Calculated properties

Within DD-r²SCANH with spin-orbit coupling, NbI2Cl3 [Pmn21] is found to have a theoretical energy gap of 3.10 eV.
Experiment gives MgO2 (Pa-3) an optical gap of 4.41 eV (nanostructure, UV-Vis absorption). MgO2 [P63/mmc, No. 194] was studied in hybrid DFT (HSE06), where its theoretical energy gap equals 4.92 eV.